Within r2SCAN, AuGeAs (C2) is found to have a highest zone-centre vibration of the computed cell of 262.8 cm⁻¹. Fr2CuAgTiTe4 (C222) was studied in PBEsol (remark: doubtful), where its mean electronic relative permittivity equals 7.351 and its long-wavelength refractive index (mean over directions) equals 2.711. Experimentally, YPO4 (I41/amd) has a bulk modulus of 149 GPa (zircon, 300 K, synchrotron powder XRD). Within PBEsol, xenotime YPO4 is found to have a bulk modulus of 147 GPa. Within PET-MAD-S 1.6 (machine-learned potential), tetragonal Zr3ScIn2Al2 (I4mm) is found to have a shear modulus (Hill average) of 49.98 GPa, a Young's modulus (Hill average) of 125.8 GPa, a highest zone-centre vibration of the computed cell of 305.5 cm⁻¹, an energy of mixing from Zr2InAl and Sc2InAl in the P4/mmm structure of 7.707 meV/atom, a Poisson's ratio (Hill average) of 0.259 and a longitudinal speed of sound in a polycrystal of 5.026 km/s. Within vdW-DF3-opt2, cubic RbBaHgSb (F-43m) is found to have an elastic constant C44 of 18.28 GPa, a Poisson's ratio (Hill average) of 0.241, a longitudinal speed of sound in a polycrystal of 2.698 km/s, a transverse speed of sound in a polycrystal of 1.576 km/s and an elastic Debye temperature of 156.8 K. Within PBEsol, cubic AlNbO4 (F-43m) is found to have a Poisson's ratio (Hill average) of 0.400, a longitudinal speed of sound in a polycrystal of 7.578 km/s, a transverse speed of sound in a polycrystal of 3.097 km/s and an elastic Debye temperature of 363.8 K. Within HSE06+D3(BJ), monoclinic BiS2 (P2_1) is found to have a volume of 22.5 Å³ per atom. Within r2SCAN, orthorhombic Pd2B (Pnnm) is found to have a density of states within about 0.4 eV of the Fermi level of 0.253 states/eV per atom. Within PBEsol, monoclinic K2PbZrTe4 (P2/m) is found to have a calculated band gap of 0.18 eV. cubic Tl2SBr6 (Fm-3m) was studied in r2SCAN, where its formation energy equals -0.57 eV per atom. monoclinic TiRhCu (C2/c) ((010) in-plane biaxial strain of +4.5%, no out-of-plane cell relaxation) was studied in HSE06, where its density of states within about 0.2 eV of the Fermi level equals 0.357 states/eV per atom, its energy relative to the unstrained cell equals 67.12 meV/atom and its mean in-plane stress, positive in tension equals 15.23 GPa. rhombohedral SrZnC2O6 (R-3) was studied in r2SCAN+D3(BJ), where its volume equals 11.4 Å³ per atom. When CdZn5Se6 (alloy, F-43m) is measured, the band gap is 2.43 eV (295 K, free-exciton photoluminescence). Within HSE06, CdZn5Se6 (P3m1) is found to have a calculated smallest direct gap of 1.980 eV. Within r2SCAN, tetragonal Ca4AsSeSCl (I-4m2) is found to have a static dielectric constant of 12.0. triclinic InGaBi2O8 (P-1) was studied in LDA, where its formation energy equals -1.28 eV per atom. orthorhombic HgZn3SeTe3 (Pmm2) (shear strain of +1.12% between the [100] and [010] directions) was studied in Stillinger-Weber (force field), where its energy relative to the unstrained cell equals 0.184 meV/atom and its shear stress equals 0.186 GPa. In experiments on Cd0.5Zn0.5S0.5Se0.5 (wurtzite, P63mc), the band gap is 2.43 eV (film, 300 K, optical transmission). Within PBE0, CdZnSSe (R3m) is found to have a calculated band gap of 2.31 eV. Within r2SCAN+SOC, hexagonal ZrAuZn4 (P6/mmm) is found to have a calculated band gap of 0.00 eV. Within PET-OMAD-S (machine-learned potential), tetragonal Zr2Si2SeS (P4mm) is found to have a transverse speed of sound in a polycrystal of 3.671 km/s and an elastic Debye temperature of 468.6 K. rhombohedral WRu3Si4 (R3) was studied in SevenNet-l3i5 (machine-learned potential), where its volume equals 13.6 Å³ per atom. Within PBEsol, trigonal KGeP (P3m1) is found to have a volume of 24.7 Å³ per atom. Within PBEsol, TiS2 (P42/mnm) (at 2 GPa) is found to have a lowest optical phonon at the zone centre (negative if imaginary) of 42.59 cm⁻¹. Within LAK, tetragonal Sr3AsClBr2 (P4/mmm) is found to have a hole mass (harmonic mean over directions) of 0.448 m_e. NaMg2AlS4 (I-42m) was studied in PBEsol, where its electron effective mass equals 0.27 electron masses.